- Ge3Si7 [No. 160], at 6 GPa: DFT (PBE) calculated band gap 0.24 eV; vs lab value: Si0.70Ge0.30 (alloy, amorphous): optical gap = 1.5 eV (film, hydrogenated (a-Si1-xGex:H))
- cubic zinc monoselenide, +1% biaxial strain in the (001) plane, other dimensions held: Stillinger-Weber (force field) energy relative to the unstrained cell 1.997 meV/atom, mean in-plane stress, positive in tension 1.398 GPa
- Ga4AsSb2P [No. 6]: PET-OMat-S (machine-learned potential) shear modulus (Hill average) 32.03 GPa, Young's modulus (Hill average) 79.87 GPa, Poisson's ratio (Hill average) 0.247, Vickers hardness (empirical estimate) 4.836 GPa, longitudinal speed of sound in a polycrystal 4.372 km/s, transverse speed of sound in a polycrystal 2.534 km/s
- InGaAl4As6 [C222]: r²SCAN+D4 hole mass (harmonic mean over directions) 0.237 m_e
- SiGe [No. 156], +3% biaxial strain in the (0001) plane, other dimensions held: DFT (PBEsol) lowest optical phonon at the zone centre (negative if imaginary) 56.37 cm⁻¹
- Hf4Ti3N7 [No. 12], -2% uniaxial strain along [010]: r2SCAN meta-GGA longest distance from Ti to its first shell of neighbours 2.295 Å, mean transverse strain 0.508 %
- Fe4Co3Pt [No. 65], +2% uniaxial strain along [010], other dimensions held: DFT (PBEsol) mean distance to the nearest neighbour 2.452 Å, shortest distance from Fe to its first shell of neighbours 2.387 Å, longest distance from Fe to its first shell of neighbours 2.892 Å
- AlN [Fm-3m], +1% biaxial strain in the (111) plane: DFT (PBEsol) static dielectric constant 19.4; vs lab value: unstrained AlN (P63mc): static permittivity = 8.9 (at 1 GHz)
- ScTiGa2 [No. 25]: r2SCAN meta-GGA density of states within about 0.2 eV of the Fermi level 0.997 states/eV per atom, mean Fermi velocity 2.464 10⁵ m/s
- hexagonal Na3Sb [P63/mmc], +2% uniaxial strain along [1-100]: r2SCAN meta-GGA volume 29.4 Å³/atom; vs lab value: unstrained Na3Sb (P63/mmc): volume = 29.48 Å³/atom (diffraction)
- cubic Laves phase LaNi2, -4.5% biaxial strain in the (001) plane, other dimensions held: DFT (PBE) (remark: without LO-TO splitting) highest zone-center phonon frequency 273 cm-1
- MgSnO2 [P4mm]: PBE+D3(BJ) calculated band gap 1.50 eV
- Ge6S3Se2Te [P2/m]: DFT (PBEsol) volume 21.1 Å³/atom
- GeSnO3 [No. 221]: PET-MAD-S 1.6 (machine-learned potential) volume 12.9 Å³/atom
- MgPbS2 [No. 59]: DFT-LDA volume 21.5 Å³/atom
- TlI-type silver monochloride: PET-OMat-S (machine-learned potential) formation energy -0.53 eV/atom; vs lab value: AgCl (Fm-3m): formation enthalpy = -30.36 kcal/mol (298.15 K)
- MgDy2Ni2 [No. 127]: DFT (PBE) lattice constant a 7.313 Å, lattice constant c 3.742 Å
- Ga3V3P8 [P-6]: DFT-LDA formation energy -0.02 eV/atom
- ScHS2 [No. 36], +1% biaxial strain in the (010) plane: PBE+D3(BJ) longest distance from S to its first shell of neighbours 2.606 Å, strain normal to the (010) plane -1.295 %
- silicon(IV) oxide [No. 5], -2% uniaxial strain along [010]: DFT (PBEsol) volume 17.1 Å³/atom; vs lab value: unstrained SiO2 (P3221): volume = 13.03 Å³/atom (diffraction)
- germanium(II) selenide, two-dimensional structure, -1% biaxial strain in its plane: PET-OMat-S (machine-learned potential) (remark: doubtful: it relaxed to a cell whose proportions differ from the given one's by over 8%) energy relative to the unstrained cell 1.353 meV/atom, mean in-plane stress, positive in tension -0.523 N/m
- LaScAlN3 [No. 107], on the lattice of YScAlN3: DFT (PBE) mean distance to the nearest neighbour 1.965 Å, mean distance from the La site to its 6 nearest neighbours 2.384 Å
- IrSn2 [No. 225]: DFT (PBE) volume 22.2 Å³/atom; vs lab value: volume = 21.22 Å³/atom (diffraction)
- YScTa2Ga4As4 [No. 21]: PW91 density of states within about 0.4 eV of the Fermi level 0.431 states/eV per atom